First-principles data

Calculations on InRbO (C2/m, #12) with r²SCAN yield a clamped-ion dielectric permittivity ε(∞) of 4.95, a lowest Γ-point optical vibrational wavenumber of 56 1/cm, a max. Gamma-point phonon frequency (incl. LO/TO splitting) of 474 1/cm, an ω_min of the polar optical modes of 72 1/cm and a birefringence in the static limit of 0.738. With r2SCAN+rVV10, we obtain for the (101) surface of HfBeBi (P4/nmm) (remark: perhaps lowered by a distortion) an E_surf of 0.35 J/m^2. Calculations on Er₄Si₃ (I4̄3d, #220) with HSE (remark: 4f moments left out) yield a net magnetization of 0.00 Bohr magnetons per atom. Calculations on the (001) surface of Th5Ge4S (I4/m) with r²SCAN yield a vacuum work function of 3.42 eV. With DD-RSH-CAM with spin-orbit coupling, we obtain for fergusonite LuNbO4 (C2/c) a calculated bandgap of 6.30 eV. Calculations on TiHfN (Cmmm, #65) with r²SCAN yield a D_calc of 9.64 g cm⁻³, a ΔE vs. competing phases of 19 meV atom⁻¹, a cohesion energy of 6.67 eV atom⁻¹ and a DOS at the Fermi level of 0.42 per eV per atom. With r²SCAN, we obtain for SnRhLa₃ (Pnma, #62) a ΔHf of -0.73 eV atom⁻¹. With r²SCAN, we obtain for AlInZnTe₄ (I4̄, #82) (temperature: 300) a largest principal value of the r2SCAN BTE lattice thermal conductivity tensor at 300 K of 4.67 W m-1 K-1, a lattice contribution to the thermal conductivity at 300 K (directional average, single isotope per element, r2SCAN + BTE) of 4.55 W m-1 K-1, a four-phonon scattering rate of heat-carrying phonons normalized to their total rate at 300 K (Boltzmann equation, r2SCAN functional) of 8.7 %, a phonon mean free path at which the normalized cumulative κL reaches 0.5 (BTE with r2SCAN, T = 300 K) of 92.7 nm, an a-axis lattice thermal conductivity at 300 K (r2SCAN, phonon BTE) of 4.67 W m-1 K-1 and a lattice thermal cond. κ_latt ∥ b (T = 300 K, r2SCAN, Boltzmann eq.) of 4.67 W m-1 K-1. Calculations on Co(C₆H₆O₂N₄S)₂(NO₃)₂ (P1̄, #2) with r²SCAN yield a cell volume per atom of 11.2 A^3/atom. Experimentally, it has a volume of 11.17 Å³/atom (293 K, diffraction). With HSE, we obtain for Zn₂SiS₄ (I4̄2m, #121) a frequency of the highest optical mode at Γ calculated with the HSE06 hybrid functional, neglecting LO–TO splitting of 538 1/cm, a HSE06-calculated scattering efficiency S of the strongest Raman band in the 150–450 cm⁻¹ region of 332.4 10⁻⁹ per cm and steradian, a total Raman dS/dΩ (HSE06, non-LO modes, 150–450 cm⁻¹) of 485.0 10⁻⁹ per cm and steradian, an integrated intensity of the strongest Raman peak between 150 and 450 cm⁻¹ relative to the whole spectrum (HSE06) of 56 % and a HSE06 frequency of the most intense Raman mode in the 150–450 cm⁻¹ range of 221 1/cm. Calculations on SrZr2O5 (Pnma) with r2SCANh yield a net magnetization of 0.00 Bohr magnetons per atom. Calculations on SnCdCu₂Te₂Se₂ (Fmm2, #42) with HSE yield a net magnetization of 0.00 Bohr magnetons per atom.